formula & space group & case & method & remark & result & lab value \\
\hline
KAlS2 & I-42d & - & r²SCAN & - & m_e* 0.33 mₑ & - \\
3R-InSe & - & -3% biaxial strain in the (0001) plane, other dimensions held & PET-OMat-S+D3(BJ) (machine-learned potential) & - & total energy per atom referenced to zero strain 14.52 meV per atom; average in-plane stress (tensile positive) -2.899 GPa & - \\
PdTeSe & P3m1 & - & r²SCAN & - & mean atomic volume 22.5 Å³ per atom & - \\
orthorhombic Ga2Al2In3P7 & Imm2, No. 44 & - & PBE0 & - & computed bandgap 2.90 eV & - \\
hexagonal HfZrB4 & P6/mmm, No. 191 & - & HSE06 & - & lowest zone-center optical phonon frequency (negative if imaginary) 188.7 1/cm & - \\
trigonal Ge2SSe2Te & P3m1, No. 156 & on the lattice of Zr2SSe2Te & BEEF-vdW & - & DOS within ~0.2 eV of E_F 0.407 states/eV per atom & - \\
monoclinic Ba2Bi2O2TeS2 & C2/m, No. 12 & - & LDA & - & m_e* 0.34 mₑ & - \\
Sr8RuIr3 & Pm-3m & - & r²SCAN & - & theoretical density 6.080 g/cc; avg. NN distance r_NN 3.125 Å; lattice parameter a 7.221 Å; Ir–neighbour distance averaged over the 8 closest atoms 3.124 Å; Ru–neighbour distance averaged over the 8 closest atoms 3.135 Å & - \\
AuIn2 & Fm-3m & - & optB88-vdW & - & computed bandgap 0.00 eV & band gap = 0 eV (a metal, no gap) \\
tetragonal Ti2Au3 & P4/nmm, No. 129 & - & r²SCAN & - & lowest zone-center optical phonon frequency (negative if imaginary) 49.66 1/cm & - \\
orthorhombic CaLaAuCu & Amm2, No. 38 & - & PBEsol & - & E_f -0.44 eV per atom & - \\
cubic Ba2ZrTiSe6 & Fm-3m, No. 225 & - & r²SCAN & - & computed bandgap 0.00 eV & - \\
orthorhombic YNiC2 & Amm2, No. 38 & - & PBEsol & - & mean atomic volume 11.8 Å³ per atom & - \\
orthorhombic CoGe2 & Cmce, No. 64 & -1.5% biaxial strain in the (001) plane & HSE06 & - & computed bandgap 0.00 eV & unstrained CoGe2 (phase not stated): band gap = 0 eV (metallic, no gap) \\
monoclinic AuInTe4 & C2/m, No. 12 & -1.5% biaxial strain in the (001) plane & r²SCAN & without LO-TO splitting & highest phonon wavenumber at q = 0 (without LO–TO splitting) 174 1/cm & - \\
triclinic Sn4RuP4 & P1, No. 1 & - & SG4 & - & directionally averaged hole effective mass (harmonic mean) 0.695 mₑ & - \\
FrOsF6 & R-3m & -2% biaxial strain in the (10-10) plane & r2SCAN+D3(BJ)-ATM & - & maximum local spin moment 1.671 Bohr magnetons; total energy per atom referenced to zero strain 1.761 meV per atom; average in-plane stress (tensile positive) -0.758 GPa & - \\
FrLi3S2 & P-3m1 & -1% biaxial strain in the (10-10) plane & PET-MAD-S 1.6 (machine-learned potential) & - & mean atomic volume 33.1 Å³ per atom & - \\
ZnSe & - & +1.5% uniaxial strain along [110] & DD-RSH-CAM & - & computed bandgap 2.91 eV & unstrained ZnSe (zincblende, F-43m): band gap = 2.7 eV (298 K) \\
Li6InSn & P-6m2 & - & r²SCAN & - & E_f -0.30 eV per atom & - \\
MoSi2-type Au2Al & I4/mmm, No. 139 & +3% biaxial strain in the (110) plane & EAM (force field) & - & lowest zone-center optical phonon frequency (negative if imaginary) 77.71 1/cm & - \\
rhombohedral Sc2Co3Ga & R-3m, No. 166 & +1% uniaxial strain along [1-100] & r²SCAN & - & DOS within ~0.2 eV of E_F 1.118 states/eV per atom; total energy per atom referenced to zero strain 0.791 meV per atom; uniaxial normal stress (compression negative) 1.838 GPa & - \\
rhombohedral AgBa2TlI6 & R3, No. 146 & - & LDA & - & computed bandgap 2.43 eV & - \\
cubic Ca4S3Se & Pm-3m, No. 221 & - & PET-MAD-S 1.6+D3(BJ) (machine-learned potential) & - & mean atomic volume 23.5 Å³ per atom & - \\
Ti4C3 & I4/mmm & - & PBEsol & - & mean atomic volume 11.2 Å³ per atom & - \\
TiN & - & - & LDA & - & mean atomic volume 9.1 Å³ per atom & volume = 9.49 Å³/atom (diffraction) \\
tetragonal SrSiP2 & I-42d, No. 122 & - & HISS & - & computed bandgap 2.33 eV & - \\
rhombohedral AgBr3 & R-3m, No. 166 & - & HSE06 & without LO-TO splitting & highest phonon wavenumber at q = 0 (without LO–TO splitting) 185 1/cm & - \\
monoclinic CaIn2O4 & P21/m, No. 11 & - & r2SCAN+D3(BJ) & - & lowest zone-center optical phonon frequency (negative if imaginary) 90.99 1/cm; ε_∞ (isotropic average) 3.794; direction-averaged n(0) 1.948 & - \\
tetragonal ZrWGe2Si2 & P4mm, No. 99 & - & PET-OMAD-S (machine-learned potential) & - & G_VRH 100.3 GPa; VRH Young's modulus 246.9 GPa; C11 237.9 GPa; C12 119.2 GPa; C13 91.37 GPa; C33 295.1 GPa & - \\
SrGa2 & P6/mmm & - & optB88-vdW & - & E_f -0.56 eV per atom & - \\
monoclinic ZrO2 & P21/c, No. 14 & at 10 GPa & PET-OMAD-S (machine-learned potential) & - & orientation-averaged phonon thermal conductivity at 300 K 15.55 W/m·K; Tr(κ_L)/3 at 300 K with zero isotopic mass variance 15.78 W/m·K & ZrO2 (monoclinic, P21/c): thermal conductivity = 7.1 W/(m K) (ceramic, 298 K, undoped) \\